First-principles data

According to r2SCAN+SOC, Sc4Ru3Ga(10-10) surface (space group R-3m, No. 166) (6.5 Å slab) has a work function φ of 3.51 eV.
According to DFT-HSE06, the Ag_{Pd} defect in Pd2Sn4Sb (space group R-3m, No. 166) (1 of 8 replaced) has a DOS within ~0.4 eV of EF of 0.380 states/eV per atom.
At the SCAN level, L21 NbRu2Al shows a DOS within ~0.4 eV of EF of 0.063 states/eV per atom.
According to LAK, the (110) surface of ZnTe (space group F-43m) (17.1 Å film) has an ionization potential of 5.35 eV. Measurements on the (110) surface of ZnTe (F-43m) find an ionisation energy of 5.76 eV ((110) face).
According to DFT-HSE06, the (10-10) surface of Mg4Au3As (space group R-3m) (4.0 Å film) has a work function φ of 4.08 eV.
According to vdW-DF3-opt2, Ta2WAl(110) surface (space group P4/mmm, No. 123) (7.0 Å slab) has a DOS within ~0.2 eV of EF of 0.754 states/eV per atom.
At the DFT-r2SCAN level, a neutral Pt vacancy (5-fold site) in Sr2Pt3Ga4Sn (space group P-4m2) (30-atom cell, from the pure elements) shows an energy of formation of 2.41 eV.
At the DFT-r2SCAN level, fluorite-type AuAl2(311) surface (5.4 Å slab) (remark: doubtful) shows a DOS within ~0.2 eV of EF of 0.422 states/eV per atom.